With PBEsol, we obtain for Rb2Si2Se5 (C2/c) ((001) biaxial strain, ε = -1.2%) an atomic volume of 31.8 Å³ per atom.
With r2SCAN, we obtain for Lu2SSe2 (C2) an atomic volume of 26.3 Å³ per atom.
Calculations on Ru4NiAl5 (C2/m) (-3% uniaxial strain along [010]) with PBEsol yield an atomic volume of 12.7 Å³ per atom.
With MACE-MPA-0 (machine-learned potential), we obtain for Nb8Rh (Fmmm) an atomic volume of 17.7 Å³ per atom.
Calculations on U2CoC2 (I4/mmm) with HSE06 yield an atomic volume of 13.3 Å³ per atom.
Calculations on PbB2Se4 (I422) with PBEsol yield an atomic volume of 21.5 Å³ per atom.
With PET-OMat-S (machine-learned potential), we obtain for SrTiV2O8 (P-3m1) ((11-20) biaxial strain, ε = +3.6%) an atomic volume of 15.9 Å³ per atom.
Calculations on SnGe2Pb2 (Imm2) with PBEsol yield an atomic volume of 32.1 Å³ per atom.
With HSE06+D3(BJ), we obtain for C21H12OSe2 (P2/c) (remark: doubtful: the cells may differ in a second way, such as a distortion that only some of them made, so their differences needn't come from the stated change) an atomic volume of 10.8 Å³ per atom.
With PBEsol, we obtain for NbVN (P4/nmm) an atomic volume of 11.4 Å³ per atom.
Calculations on LuPt2Al2 (P4/nmm) with r2SCAN yield an atomic volume of 17.8 Å³ per atom.
With PBEsol, we obtain for TiMn4Al (F-43m) (-3% biaxial strain in the (111) plane) an atomic volume of 11.6 Å³ per atom.
With MEAM (force field), we obtain for Pt3Cu4 (R3m) ((0001) biaxial strain, ε = -2%) an atomic volume of 13.4 Å³ per atom.
Calculations on Pt2ZnGa2 (P-3m1) with PBEsol yield an atomic volume of 16.0 Å³ per atom.
With PET-OMAD-S (machine-learned potential), we obtain for MgPd5Al4 (P4/mmm) an atomic volume of 14.4 Å³ per atom.
Calculations on Ba3Sr3Ir3Al2Ga (Cm) ([010] axis strained uniaxially by -1.6%) with HSE06 yield an atomic volume of 34.9 Å³ per atom.
Calculations on C8H10 (Pbca) with PET-OMat-S+D3(BJ) (machine-learned potential) yield an atomic volume of 9.4 Å³ per atom. Experimentally, it has a volume of 9.77 Å³/atom (150 K, diffraction).
Calculations on ReNiSn (P-43m) (under 10 GPa) with SevenNet-0 (machine-learned potential) yield an atomic volume of 16.2 Å³ per atom.
With BEEF-vdW, we obtain for In4Sn4SbAs3 (P-43m) an atomic volume of 31.6 Å³ per atom.
Calculations on Ta2Ir5RuGe4 (I4/mmm) with r2SCAN yield an atomic volume of 14.6 Å³ per atom.
Calculations on Ga3Al2As5 (I-4m2) ([100] axis strained uniaxially by +1.5%) with PET-MAD-S 1.6 (machine-learned potential) yield an atomic volume of 23.0 Å³ per atom.
With rev-vdW-DF2, we obtain for NbSn2S3Se3 (R3) an atomic volume of 24.5 Å³ per atom.
Calculations on Ru6CoNi3 (P4mm) ((001) biaxial strain, ε = -1.2%) with PBEsol yield an atomic volume of 12.1 Å³ per atom.
With HSE06, we obtain for gahnite (zinc aluminate) ([110] axis strained uniaxially by +0.5%) an atomic volume of 9.5 Å³ per atom. In the lab, unstrained ZnAl2O4 (Fd-3m) shows a volume of 9.44 Å³/atom (diffraction).